First-principles data

Calculations on a disordered solid solution of HfxZr1−xSiO4 (x = 0.25) (I4_1/amd) with r²SCAN yield a volume per atom of 11 Å³/atom.
With r2SCAN+U, we obtain for a disordered solid solution of Sr2Mo0.5Ru0.5O4 (Immm) (remark: One of its two starts of the spins gave no result, and may have been far lower, so its energies are only upper limits) a volume per atom of 14 Å³/atom.
With r²SCAN, we obtain for reidite (ZrSiO4) (I41/a) a volume per atom of 10 Å³/atom. Experimentally, ZrSiO4 (I41/a) has a volume of 10.09 Å³/atom (diffraction).
Calculations on Mg2SnSiAs4 (I-4) with r2SCAN+rVV10 yield a volume per atom of 25 Å³/atom.
With r²SCAN, we obtain for a disordered solid solution of SrxLa1−xAl4 (x = 0.75) (I4/mmm) a volume per atom of 22 Å³/atom.
Calculations on a disordered solid solution of GdGaxSc1−xO3 (x = 0.5) (Pnma) with r²SCAN yield a volume per atom of 12 Å³/atom.
Calculations on a disordered solid solution of Ti2Al0.25Ga0.75C (P6_3/mmc) with r²SCAN yield a volume per atom of 14 Å³/atom.
With r2SCAN+rVV10, we obtain for Ta2IrTe6 (C2/m) a volume per atom of 27 Å³/atom.
Calculations on a random alloy of In0.75V0.25N (P63mc) with r²SCAN yield a volume per atom of 15 Å³/atom.
With r²SCAN, we obtain for a random alloy of Zr2Co0.25Ir0.75 (I4/mcm) a volume per atom of 20 Å³/atom.
With r²SCAN, we obtain for Ti3TaC4 (Cmmm) a volume per atom of 10 Å³/atom.
With r2SCAN+rVV10, we obtain for a disordered solid solution of PbxGe1−xSe (x = 0.933) (Fm-3m) a volume per atom of 29 Å³/atom.
With r2SCAN+rVV10, we obtain for a disordered solid solution of Zr(S1−xOx)2 (x = 0.372) (P-3m1) (remark: The cell didn't keep the structure that is given, since its atoms lie 0.35 Å (rms) from their sites, so its values are those of a distorted form) a volume per atom of 21 Å³/atom.
Calculations on a disordered solid solution of AlSb1−xAsx (x = 0.636) (F-43m) with r2SCAN+rVV10 yield a volume per atom of 25 Å³/atom.
Calculations on Cs2ThBr8 (C2/m) with r2SCAN+rVV10 yield a volume per atom of 44 Å³/atom.
Calculations on Ba2MnO3 (C2/c) with r2SCAN+U yield a volume per atom of 18 Å³/atom. In the lab, Ba2MnO3 (Cc) shows a volume of 17.88 Å³/atom (diffraction).